double perovskite Sr2CoReO6 by r2SCAN -> maximum site-projected spin moment 2.520 μ_B
WMoSe4 (space group P-6m2), at 4 GPa by GFN1-xTB (tight binding) -> theoretical min. direct gap 1.473 eV; vs experiment: WMoSe4 (alloy, P63/mmc) at ambient pressure: smallest direct gap = 1.6 eV (80 K, reflectance)